Computed values

HfSiSe [P4/nmm]
functional: DFT-r2SCAN
B0: 50 GPa

alpha2-Ti₃Al
functional: DFT-r2SCAN
B0: 121 GPa
experiment: bulk modulus = 113 GPa

HfZrO₄ [Cmmm]
functional: DFT-r2SCAN
B0: 220 GPa

Ti3TaN4 [Pm-3m]
functional: r2SCAN+rVV10
B0: 319 GPa

FeO [I4/mmm]
functional: r2SCAN+U+rVV10
B0: 163 GPa
experiment: FeO (NaCl type, Fm-3m): bulk modulus = 153 GPa

Ni₄Co₄Ga₃O₁₆ [P4̄m2]
functional: DFT-r2SCAN
B0: 190 GPa

CuB₂O₄ [P2₁/c]
functional: DFT-r2SCAN
B0: 89 GPa

La₄AlN₃ [P6₃/mmc]
functional: DFT-r2SCAN
B0: 82 GPa